DFT results

LiCuH₂ (#166), started as R-3m by optB88-vdW → calculated E_g (direct) 0.746 eV
In₃GaS₆ (#146), +3% biaxial strain in the (0001) plane by HSEsol → calculated E_g (direct) 1.143 eV
CaZnO₂ (#115), +1.5% biaxial strain in the (001) plane by PBE0@PBE → calculated E_g (direct) 4.072 eV
MgGeN2 (R3m), +1.5% biaxial strain in the (0001) plane, other dimensions held by WC (remark: doubtful: the gap is so narrow that the bands may be crossed or inverted) → calculated E_g (direct) 0.059 eV [observed: MgGeN2 (Pna21): band gap = 4.28 eV (film, optical transmittance)]
SnGeSi₆ (#111) by B3PW91 → calculated E_g (direct) 1.174 eV
Y2TaNbO8 (C2), -1.5% uniaxial strain along [001] by hybrid DFT (HSE06) → calculated E_g (direct) 5.476 eV
ScGaAl₂N₄ (#156) by PBE0 → calculated E_g (direct) 5.022 eV
Cs₂AgInCl₆ (#225), on the lattice of Cs2AgInBr6 by PBE+D3(BJ) → calculated E_g (direct) 1.239 eV
wurtzite GaN (P63mc) by GW (G0W0@PBEsol) → calculated E_g (direct) 2.848 eV [observed: band gap = 3.42 eV (wurtzite, 300 K)]
Pb₄SeSTe₂ (#10) by DFT-PBEsol → calculated E_g (direct) 0.381 eV
Ge₃Si₃N₈ (#5) by WC → calculated E_g (direct) 3.030 eV
SnPtS4 (P2/m), -1.5% biaxial strain in the (001) plane by GW (G0W0@PBE) → calculated E_g (direct) 1.735 eV
Cd₅ZnS₅Se (#156) by DFT (LDA) → calculated E_g (direct) 0.565 eV
TaNbO₅ (#11), -2.4% uniaxial strain along [010] by DFT-PBE → calculated E_g (direct) 2.247 eV
HgZnSSe (#160), +1.5% biaxial strain in the (0001) plane by HSE06@PBE → calculated E_g (direct) 1.175 eV
BiSbSe₂Te (#160) by B3LYP → calculated E_g (direct) 1.000 eV [observed: BiSbSe2Te (tetradymite solid solution, R-3m): band gap = 0.3 eV (77 K, scanning tunneling spectroscopy)]